formula & space group & system & functional & result & measured \\
\hline
Mg3 Se4 Te2 Zn3 & P3m1, no. 156 & in the Mg3Cd3Se4Te2 lattice & GGA-PBEsol & theoretical E_g^dir 0.499 eV & - \\
YVOSe2 & C2/m & spins ferromagnetic & GGA-PBEsol & net spin moment 0.40 μB/atom & - \\
Ag2 Ni1 Sn4 & C2/m, no. 12 & - & GGA-PBEsol & elastic Debye temperature θ_D 225.9 K & - \\
Hf1 N1 O2 Y1 & I212121, no. 24 & pressurized to 10 GPa & GGA-PBEsol & reciprocal of the direction-averaged inverse hole effective mass 0.994 m0 & - \\
A15 V3Ir & Pm-3n & - & GGA-PBEsol & D(E) averaged from about 0.2 eV below to about 0.2 eV above E_F 0.676 states/eV per atom & - \\
Al3 Ir1 Ta2 & P63/mmc, no. 194 & pressurized to 8 GPa & r²SCAN & D(E) averaged from about 0.4 eV below to about 0.4 eV above E_F 0.473 states/eV per atom & - \\
Ag3 Bi2 Cu3 Sn2 & Pm, no. 6 & - & r2SCAN+SOC & theoretical band gap E_g 0.00 eV & - \\
Co2 In4 Li1 Ti4 & P2/m, no. 10 & - & BEEF-vdW & D(E) averaged from about 0.4 eV below to about 0.4 eV above E_F 0.760 states/eV per atom & - \\
Cr2 Fe1 Ga1 N1 & P4/mmm, no. 123 & biaxial ε_∥ = +1.2%, (001) plane & GGA-PBEsol & out-of-plane strain ε_⊥ for the (001) orientation -0.675 % & - \\
CsCl-type LaSb & - & - & PET-MAD-S 1.6 (machine-learned potential) & volume 31.8 Å³/atom & LaSb (Fm-3m): volume 33.93 Å³/atom (diffraction) \\
Au2 Li1 & Fd-3m, no. 227 & - & OFR2 & D(E) averaged from about 0.2 eV below to about 0.2 eV above E_F 0.255 states/eV per atom & - \\
Nb3AlN & Cmcm & on the lattice of Nb3GaN & PET-MAD-S 1.6 (machine-learned potential) & incompressibility 207 GPa & - \\
Ge4 Lu1 Ti1 Zr4 & P4/m, no. 83 & - & GGA-PBEsol & D(E) averaged from about 0.2 eV below to about 0.2 eV above E_F 0.939 states/eV per atom; Voigt–Reuss–Hill shear modulus 78.10 GPa; E_VRH 194.0 GPa; elastic tensor component C11 229.3 GPa; elastic tensor component C12 70.26 GPa; elastic tensor component C13 85.15 GPa & - \\
Ba1 F6 Sn1 & Fm-3m, no. 225 & biaxial ε_∥ = +1.6%, (111) plane & GGA-PBEsol & strain energy per atom 0.241 meV atom⁻¹; mean in-plane stress (negative in compression) 0.380 GPa & - \\
PbHfSiO5 & C2/c & - & HSE & theoretical band gap E_g 4.66 eV & - \\
2H-WTe2 & - & ε_[11-20] = -0.75%, uniaxial & r2SCAN+rVV10 & average Poisson strain 0.152 % & - \\
La2NiPtO6 & C2/m & spins up-up-down & LDA+U & net spin moment 0.07 μB/atom & - \\
Bi1 S3 Sb1 & Cc, no. 9 & - & HSE & theoretical E_g^dir 1.563 eV & - \\
YSc4N5 & R-3m & -2% uniaxial strain along [1-100] & GGA-PBEsol & volume 11.7 Å³/atom & - \\
MgMn2Hg2Te5 & Cm & spins alternating (010) planes & r²SCAN & max. atomic spin moment m_s 4.374 μ_B; total energy relative to the ferromagnetically initialized calculation -25.13 meV per Mn atom & - \\
HZn2PO5 & P-1 & - & r²SCAN & reciprocal of the direction-averaged inverse hole effective mass 3.056 m0 & - \\
C2 Ga1 Nb3 & P63/mmc, no. 194 & - & HSE & theoretical band gap E_g 0.00 eV & - \\
Ir3 Ni1 Pt2 & C2/m, no. 12 & - & DFT-LDA & D(E) averaged from about 0.2 eV below to about 0.2 eV above E_F 1.310 states/eV per atom & - \\
CaCl2-type PtO2 & - & - & GGA-PBEsol & mass per unit volume 11.80 g/cm3; mean nearest-neighbour distance 2.004 Å; a 4.462 Å; unit cell dimension b 4.547 Å; c 3.150 Å; mean distance d_avg of the 6 nearest atoms from the Pt site 2.010 Å & a = 4.484, b = 4.539, c = 3.136 Å (experimental value quoted from Range et al. 1987, on the paper's own axes); PtO2 (phase not stated): density 10200 kg/m³, or 10.2 g/cm³ (298 K) \\